First-principles data

1. rhombohedral Pb₂ZnSnTe₄ (R3̄m, rhombohedral), cell parameters taken from Pb₂CdSnTe₄: OFR2 near-Fermi-level density of states (DOS, window half-width ≈ 0.2 eV) 0.034 states/eV per atom
2. hexagonal TaCuNi (P6₃/mmc, hexagonal), cell parameters taken from TaIrNi: r²SCAN near-Fermi-level density of states (DOS, window half-width ≈ 0.2 eV) 0.677 states/eV per atom, largest local magnetic moment (spin contribution) 0.000 Bohr magnetons, direction-averaged Drude plasma frequency 4.617 eV, ω_p (basal plane) 3.700 eV, free-carrier plasma energy in the c direction 6.047 eV, ⟨ρλ⟩ (orientational average) 9.702 10⁻¹⁶ Ω m²
3. tetragonal SrAlPd₂Ga (I4̄m2, tetragonal): HSE near-Fermi-level density of states (DOS, window half-width ≈ 0.2 eV) 0.409 states/eV per atom
4. Fe2B (C2/m): r2SCAN+rVV10 near-Fermi-level density of states (DOS, window half-width ≈ 0.2 eV) 0.456 states/eV per atom, electron spin polarization in an energy window around E_F -38.23 %, largest local magnetic moment (spin contribution) 2.446 Bohr magnetons [experiment: Fe2B (tetragonal CuAl2-type, I4/mcm): ordered moment 1.9 μB (for Fe)]
5. tetragonal NbW₃ (P4/mmm, tetragonal): HSE near-Fermi-level density of states (DOS, window half-width ≈ 0.2 eV) 0.282 states/eV per atom, average electron speed at the Fermi level 9.398 10⁵ m/s
6. tetragonal Ca₃Ag₂Ga (P4/mmm, tetragonal): LDA near-Fermi-level density of states (DOS, window half-width ≈ 0.2 eV) 0.591 states/eV per atom
7. cubic AuInGe (F4̄3m, cubic): optB88-vdW near-Fermi-level density of states (DOS, window half-width ≈ 0.2 eV) 0.409 states/eV per atom, average electron speed at the Fermi level 8.722 10⁵ m/s
8. La2AuAl7 (P4mm): LDA (remark: doubtful: the average over energy may be far from the value at the Fermi level itself, and can even change the other way) near-Fermi-level density of states (DOS, window half-width ≈ 0.2 eV) 0.394 states/eV per atom